First-principles data

According to SevenNet-0 (machine-learned potential), ordered ZnS0.4Se0.2Te0.4 (Cm, monoclinic) (under biaxial strain of -2% in the (001) plane) has a lowest q = 0 optical phonon frequency ν_opt (minus sign if imaginary) of 43.77 1/cm.

According to PBEsol, ordered Mg0.5Cd0.5S0.5Se0.5 (P3m1, trigonal) (under biaxial strain of -1% in the (0001) plane) has a V/N of 25.1 A^3/atom.

At the LDA level, MnGa4 (Im-3m, cubic) shows a DOS within ~0.4 eV of EF of 0.496 states/eV per atom and a maximum site-projected spin moment of 0.727 Bohr magnetons. When MnGa4 (Im-3m) is measured, the ordered moment is 0.8 μB (for Mn, at 1.5 K, by neutron powder diffraction, on a polycrystal).

At the HSE06 level, monoclinic BaCO3 (P21/m) shows a theoretical lowest direct band-gap energy E_dir of 6.439 eV.

According to PBEsol, VCu2 (Cmcm) (on the lattice of VAu2) has an average nearest-neighbour interatomic distance of 2.768 Å and an average distance from the Cu site to its 10 nearest neighbors of 2.806 Å.

At the r2SCAN+rVV10 level, Ti2NiPd5 (I4/mmm, tetragonal) shows a DOS within ~0.4 eV of EF of 0.781 states/eV per atom and an energy of mixing ΔE_mix (reference states: TiNi3 and TiPd3, both in space group Pm-3m) of 32.74 meV per atom.

At the M06-SX level, Zn2ScGa3O8 (R-3m, rhombohedral) shows a theoretical E_gap of 4.79 eV.

At the HSE03 level, AgPt2Zn (I-4m2, tetragonal) shows a DOS within ~0.2 eV of EF of 0.384 states/eV per atom and an average Fermi velocity of 6.726 10⁵ m/s.